Computed values

* In2BAl2As5 in R3m, #160: LDA (remark: doubtful) electronic DOS in a window of about ±0.2 eV centered on the Fermi energy 0.034 states/eV per atom
* InNaO in P4/mmm, -1.5% biaxial strain in the (001) plane: revTPSS electronic DOS in a window of about ±0.2 eV centered on the Fermi energy 0.220 states/eV per atom, Fermi velocity averaged over the Fermi surface 5.582 10⁵ m/s
* SbFeNi2O6 in R3, #146, (0001) plane strained biaxially by +2%: PBE (remark: doubtful) electronic DOS in a window of about ±0.2 eV centered on the Fermi energy 0.229 states/eV per atom, spin polarization near the Fermi level -99.51 %, strain-induced change in total energy 7.593 meV per atom
* β-tin Si in I4_1/amd, #141, under uniaxial strain of -2.4% in the [110] direction: PBE electronic DOS in a window of about ±0.2 eV centered on the Fermi energy 0.349 states/eV per atom, Fermi velocity averaged over the Fermi surface 12.55 10⁵ m/s, strain-induced change in total energy 6.717 meV per atom, uniaxial stress σ (positive in tension) -5.958 GPa
* WMo3 in R-3m: r²SCAN electronic DOS in a window of about ±0.2 eV centered on the Fermi energy 0.514 states/eV per atom, Fermi velocity averaged over the Fermi surface 8.156 10⁵ m/s
* IrPtNi2Si4 in Pm, #6, +2% equibiaxial strain in (100), other strain components zero: PBE electronic DOS in a window of about ±0.2 eV centered on the Fermi energy 0.312 states/eV per atom, strain-induced change in total energy 12.46 meV per atom, average in-plane stress (tensile positive) 7.019 GPa
* NbTiS4 in P-6m2: PBE+D3(BJ) electronic DOS in a window of about ±0.2 eV centered on the Fermi energy 0.526 states/eV per atom, Voigt–Reuss–Hill shear modulus 21.28 GPa, Hill-averaged Young's modulus 56.49 GPa, c11 171.5 GPa, c12 56.18 GPa, c13 13.96 GPa
* Ni6InAs in P4/mmm, +2.4% biaxial strain in the (100) plane: WC (remark: doubtful) electronic DOS in a window of about ±0.2 eV centered on the Fermi energy 0.595 states/eV per atom
* Hf3Zr2N5 in Immm: PBE electronic DOS in a window of about ±0.2 eV centered on the Fermi energy 0.289 states/eV per atom
* WSnS2Se2 in P3m1: r²SCAN+rVV10 electronic DOS in a window of about ±0.2 eV centered on the Fermi energy 0.248 states/eV per atom
* ZrHfNbN3 in Imm2, #44: rSCAN electronic DOS in a window of about ±0.2 eV centered on the Fermi energy 0.308 states/eV per atom
* HfZr2Nb2N5 in I4mm, #107, 5 GPa: LDA electronic DOS in a window of about ±0.2 eV centered on the Fermi energy 0.338 states/eV per atom
* ZrTaNbN3 in Imm2, #44: LDA electronic DOS in a window of about ±0.2 eV centered on the Fermi energy 0.383 states/eV per atom
* Au in Fm-3m, #225: LDA electronic DOS in a window of about ±0.2 eV centered on the Fermi energy 0.269 states/eV per atom, Fermi velocity averaged over the Fermi surface 14.02 10⁵ m/s, Voigt–Reuss–Hill shear modulus 27.39 GPa, Hill-averaged Young's modulus 78.17 GPa, c11 193.4 GPa, c12 169.8 GPa; vs observed: shear modulus 27.8 GPa (298 K), Young's modulus 79 GPa, C11 186 GPa (single crystal, 298 K, adiabatic), C12 157 GPa (single crystal, 298 K, adiabatic)
* tetragonal NbRu, +3.6% shear deformation between [110] and [001]: r²SCAN electronic DOS in a window of about ±0.2 eV centered on the Fermi energy 1.112 states/eV per atom, Fermi velocity averaged over the Fermi surface 4.734 10⁵ m/s, strain-induced change in total energy 3.338 meV per atom, shearing stress 1.863 GPa
* SnIn2Te4, isolated sheet, in the unit cell of SnSc2Te4: PBE electronic DOS in a window of about ±0.2 eV centered on the Fermi energy 0.259 states/eV per atom
* KSbO2S in P4mm, #99, +4.5% shear deformation between [001] and [110]: PBEsol (remark: doubtful) electronic DOS in a window of about ±0.2 eV centered on the Fermi energy 0.302 states/eV per atom
* Ti4TeS3 in P-6m2: r²SCAN electronic DOS in a window of about ±0.2 eV centered on the Fermi energy 0.597 states/eV per atom
* Cs2SnSiO4 in P-3m1: PBEsol electronic DOS in a window of about ±0.2 eV centered on the Fermi energy 0.354 states/eV per atom
* HfTaC2 in R-3m, #166: PBE electronic DOS in a window of about ±0.2 eV centered on the Fermi energy 0.284 states/eV per atom, Fermi velocity averaged over the Fermi surface 7.326 10⁵ m/s
* HfNb2Si3 in Cmmm, #65: PW91 electronic DOS in a window of about ±0.2 eV centered on the Fermi energy 0.495 states/eV per atom
* Li2AuBi in F-43m, #216: WC electronic DOS in a window of about ±0.2 eV centered on the Fermi energy 0.127 states/eV per atom
* LiRhPtBi in F-43m, at 6 GPa: PBE (remark: doubtful: the average over energy may be far from the value at the Fermi level itself, and can even change the other way) electronic DOS in a window of about ±0.2 eV centered on the Fermi energy 0.897 states/eV per atom
* Fe3NiP4 in Pm, #6, +3% [100] uniaxial strain, lateral dimensions fixed: optB88-vdW electronic DOS in a window of about ±0.2 eV centered on the Fermi energy 0.427 states/eV per atom, strain-induced change in total energy 11.51 meV per atom, uniaxial stress σ (positive in tension) 10.08 GPa